Calculated properties

Experiment gives Li2MnF5 (C2/c) a volume of 10.62 Å³/atom (diffraction). We ran r2SCAN+U on the lithium manganese fluoride Li2MnF5 (C2/c) and found that its volume per atom is 10.5 Å³/atom.
When the magnesium sulfide MgS2 (P-421m) is calculated with r²SCAN, the ρ is 2.37 g/cm3, the energy above the lowest-energy combination of other phases is 203 meV per atom and the cohesive energy per atom is 3.46 eV per atom.
We ran r²SCAN on ordered Rb0.5K0.5Cu2Si (R-3m) and found that its ΔHf is -0.07 eV per atom.
When As2Te3O11 (P-1) is calculated with r2SCAN+D4, the volume per atom is 14.7 Å³/atom.
We ran r2SCAN+rVV10 on HgGe3Te4 (Pm-3m) and found that its ρ is 7.27 g/cm3, its energy above the lowest-energy combination of other phases is 67 meV per atom, its cohesive energy per atom is 2.89 eV per atom and its Fermi-level density of states is 0.16 per eV per atom.
Experiment gives NaInO2 (layered structure) a band gap of 3.9 eV. When NaInO2 (Fd-3m) (start: r²SCAN) is calculated with GW (G0W0 from r2SCAN), the calculated VBM–CBM gap is 4.21 eV.
We ran r²SCAN on the calcium magnesium nickel nitride Ca2MgNi3N3 (Amm2) (remark: the magnetic order is undecided) and found that its largest local moment is 0.61 μ_B, its μ0M is 0.08 T, its magnitude of the spin polarisation of the Fermi-level density of states is 9 % and its ferromagnetic stabilization energy relative to the lowest competing magnetic order is 0.4 meV per magnetic atom.
When intermetallic PrAg2Zn (Fm-3m) is calculated with PBEsol, harmonic, the lowest Γ-point optical phonon frequency (PBEsol, negative if imaginary) is 70 cm^-1, the highest Γ-point phonon frequency without LO-TO splitting (PBEsol) is 151 cm^-1, the PBEsol frequency of the softest cell-doubling mode (negative values denote imaginary modes) is -45 cm^-1, the largest-magnitude imaginary phonon wavenumber from PBEsol (written as a negative number, 0 if there is none) is -45 cm^-1 and the PBEsol highest phonon frequency ω_max is 153 cm^-1.
We ran G0W0 from r2SCAN (with r2SCAN's spin-orbit coupling added) on the cesium indium bismuth hydride Cs2InBiH2 (Imm2) and found that its calculated lowest direct G₀W₀ quasiparticle gap including SOC is 1.83 eV and its lowest direct bandgap relative to the fundamental bandgap (one-shot GW with spin-orbit interaction) is 0.02 eV.
When zirconium germanate (P2/c) is calculated with r²SCAN, the ΔHf is -2.74 eV per atom.
We ran a learned potential, harmonic, on a structure that the potential relaxed and DFT didn't on SnRuSe (Pmn21) (element: Sn) and found that its MLIP-predicted lowest ω_opt(Γ) (< 0 if imaginary) is 88 cm^-1, its MLIP highest zone-center phonon frequency without the non-analytical correction is 289 cm^-1, its phonon ω_min over cell-doubling q (ML potential, < 0 if imaginary) is 59 cm^-1, its frequency of the most unstable phonon mode with a machine-learned interatomic potential (negative, or 0 if all modes are stable) is 0 cm^-1, its highest phonon wavenumber calculated with a machine-learning force field is 293 cm^-1 and its mean phonon frequency ⟨ω⟩ (MLIP) is 181 cm^-1.
When CdIBr (Pmn21) is calculated with HSE06+D3, the net spin moment is 0.00 μB per atom.